When YSc2In3N6 in Cm is calculated with HSE03, the calculated E_g^dir is 2.382 eV.

We ran PBE0@PBE on triclinic Hf₃ZrO₈ in P1 ((001)-plane biaxial strain: +1.5%) and found that its calculated E_g^dir is 7.011 eV.

We ran HSE06@PBE on monoclinic InSe in C2/m and found that its calculated E_g^dir is 1.835 eV. As measured, InSe (rhombohedral, R3m) has a smallest direct gap of 1.35 eV.

When rhombohedral Pb₇S₄Se₃ in R3m is calculated with DFT-HSE06, the calculated E_g^dir is 0.709 eV.

We ran HSE06@PBE on trigonal CaMg₂Sb₂ in P3̄m1 and found that its calculated E_g^dir is 1.988 eV.

We ran PBEsol+U on rhombohedral InScZnO₄ in R3m and found that its calculated E_g^dir is 2.007 eV.

When trigonal GeSi₃C₄ in P3m1 (under uniaxial strain of +1.5% in the [0001] direction, other dimensions fixed) is calculated with HSE06@PBE, the calculated E_g^dir is 4.341 eV.

When Ge3Si7 in Imm2 is calculated with HSE06@PBE, the calculated E_g^dir is 1.363 eV.

We ran DFT-PBEsol on rhombohedral GaAl₂InO₆ in R3 (+0.75% [11̄00]/[0001] shear strain) and found that its calculated E_g^dir is 3.338 eV.

We ran HSE06@PBE on a 2D form of Si₂AsP and found that its calculated E_g^dir is 2.555 eV.

We ran r²SCAN+D3(BJ) on SiO2 in P6222 (+3% biaxial strain in the (10-10) plane) and found that its calculated E_g^dir is 6.026 eV. As measured, unstrained SiO2 (P42/mnm) has an optical gap of 8.75 eV (single crystal, 290 K, optical absorption threshold).

When monoclinic LuTaO₄ in Pc is calculated with DFT-PBE, the calculated E_g^dir is 3.603 eV.